DFT (PBEsol) gives PbCaHf2O6 (#123) a lowest optical phonon frequency at Γ (imaginary shown as negative) of -195.6 cm⁻¹, an average ε∞ of 5.489, a n∞ (orientational average) of 2.343 and a Δn (ne − no) of -0.019.

WC gives NaCl-type lutetium monobismuthide (uniaxial strain ∥ [111]: +1.6%, transverse dimensions constant) a lowest optical phonon frequency at Γ (imaginary shown as negative) of 116.8 cm⁻¹.

Stillinger-Weber (force field) gives cadmoselite (cadmium(II) selenide) (biaxial ε∥ = -0.75%, (0001) plane) a lowest optical phonon frequency at Γ (imaginary shown as negative) of 73.99 cm⁻¹.

PET-OMat-S (machine-learned potential) predicts that Hg3Cd3SeTe5 (#156) has a lowest optical phonon frequency at Γ (imaginary shown as negative) of 16.08 cm⁻¹.

PET-OMAD-S (machine-learned potential) predicts that HfTi3C2N2 (#25) has a lowest optical phonon frequency at Γ (imaginary shown as negative) of 164.6 cm⁻¹.

WC gives ZnO (F-43m) (-4.5% biaxial strain in the (110) plane) a lowest optical phonon frequency at Γ (imaginary shown as negative) of 397.6 cm⁻¹.

PET-OMAD-S (machine-learned potential) gives Sb3As (R-3m) a lowest optical phonon frequency at Γ (imaginary shown as negative) of 51.38 cm⁻¹.

CHGNet 0.3.0 (machine-learned potential) predicts that CuO (P42/mmc) (-1.2% uniaxial strain along [001]) has a lowest optical phonon frequency at Γ (imaginary shown as negative) of 134.7 cm⁻¹.

MACE-MPA-0 (machine-learned potential) gives Hf3Zr2N5 (#166) a lowest optical phonon frequency at Γ (imaginary shown as negative) of 70.64 cm⁻¹.

DFT (PBE) predicts that HfTiN2 (P4/mmm) (+2% biaxial strain in the (001) plane) has a lowest optical phonon frequency at Γ (imaginary shown as negative) of 192.3 cm⁻¹.

PET-MAD-S 1.6 (machine-learned potential) gives LiSbSe2 (#166) a lowest optical phonon frequency at Γ (imaginary shown as negative) of -26.61 cm⁻¹.

rigid-ion Morse (force field) predicts that Sc2SnSiO7 (#8) (remark: doubtful: it relaxed to a cell whose proportions differ from the given one's by over 8%) has a lowest optical phonon frequency at Γ (imaginary shown as negative) of -56.87 cm⁻¹.

DFT (PBE) gives LaRhSi3 (#107) (+3.6% [100]/[001] shear strain) a lowest optical phonon frequency at Γ (imaginary shown as negative) of 122.9 cm⁻¹.

DFT (PBE) predicts that TiMoCoAl (Pmmm) (+3% biaxial strain in the (010) plane, other dimensions held) has a lowest optical phonon frequency at Γ (imaginary shown as negative) of 103.9 cm⁻¹.

bond-order (force field) gives ZB gallium monoarsenide (biaxial ε∥ = +1.5%, (001) plane) a lowest optical phonon frequency at Γ (imaginary shown as negative) of 299.0 cm⁻¹.

GFN1-xTB (tight binding) gives GeSi7 (Cm) (at 2 GPa) a lowest optical phonon frequency at Γ (imaginary shown as negative) of 77.85 cm⁻¹.

optB88-vdW predicts that niobium monophosphide (#109) has a lowest optical phonon frequency at Γ (imaginary shown as negative) of 175.6 cm⁻¹.

DFT (PBEsol) gives barium metastannate (#221) (at 8 GPa) (remark: doubtful) a lowest optical phonon frequency at Γ (imaginary shown as negative) of 142.4 cm⁻¹.

MACE-MPA-0 (machine-learned potential) predicts that MoNbN2 (P321) has a lowest optical phonon frequency at Γ (imaginary shown as negative) of -143.9 cm⁻¹.

DFT (PBEsol) predicts that a 2D sheet of MoSSe (isotropic in-plane strain of +1.2%) has a lowest optical phonon frequency at Γ (imaginary shown as negative) of 119.7 cm⁻¹.

DFT (PBE) gives Au3Cd (Pm-3m) a lowest optical phonon frequency at Γ (imaginary shown as negative) of 65.03 cm⁻¹.

r2SCAN+rVV10 gives BiTeCl (P63mc) a lowest optical phonon frequency at Γ (imaginary shown as negative) of 19.93 cm⁻¹.

As measured, SiO2 (P41212) has an electronic permittivity of 2.211 (in the basal plane). DFT (PBE) predicts that α-cristobalite silicon(IV) oxide has a lowest optical phonon frequency at Γ (imaginary shown as negative) of 38.91 cm⁻¹ and an average ε∞ of 2.220.

DFT (PBE) gives Hg4SeTe3 (#215) (uniaxial strain ε = -1.2% along [111]) a lowest optical phonon frequency at Γ (imaginary shown as negative) of 13.81 cm⁻¹.